formula; symmetry; case; functional; result; observed
orthorhombic CdSiPAs; I2_12_12_1; -; DFT-HSE06; "calculated max. energy gap near E_F 1.863 eV; calculated E_gap (HOMO-LUMO) 1.863 eV"; -
akermanite dicalcium magnesium disilicate; -; -; DD-PBE0; "calculated max. energy gap near E_F 8.125 eV; calculated E_gap (HOMO-LUMO) 8.125 eV"; optical gap 7.0 eV (roughly, between 10 K and room temperature, from the excitation spectra of Eu²⁺)
monoclinic Ga5AlNP5; Pm; neutral P-on-Ga antisite (PGa) (site 1 of 5), cell size N_atoms = 24; TASK; "calculated max. energy gap near E_F 0.565 eV; calculated E_gap (HOMO-LUMO) 0.232 eV"; -
trigonal Zr3Si5C8; P3m1; B incorporated on the C sublattice (BC) (site 5 of 8), substitution level 1/24; DFT-HSE06; "calculated max. energy gap near E_F 1.318 eV; calculated E_gap (HOMO-LUMO) 1.318 eV; total magnetization of the cell 1 Bohr magnetons; highest spin moment of any atom 0.283 Bohr magnetons"; -